With r²SCAN, we obtain for TiMo (space group I4/mmm) (on the lattice of TiNb) a mean density of states in a window of roughly ±0.2 eV centred on EF of 1.421 states/eV per atom.
Calculations on ZnCN2 (space group R-3m) with PBEsol yield a bulk modulus K of 124 GPa.
As measured, unstrained TaC (Fm-3m) has a plasma energy of 7.9 eV (fit to optical phase data). Calculations on B1 TaC (-1.6% biaxial strain parallel to (110)) with r²SCAN yield a mean density of states in a window of roughly ±0.2 eV centred on EF of 0.293 states/eV per atom, a Fermi velocity averaged over the Fermi surface of 10.05 10⁵ m/s, a Drude plasma energy ħω_p averaged over directions of 8.571 eV, a ρ × λ (directional average) of 6.891 10⁻¹⁶ Ω m² and an avg. in-plane stress (+ = tension) of -11.43 GPa.
With PBEsol, we obtain for PbAg2GeS2Se2 (space group C2) a bulk modulus K of 41 GPa.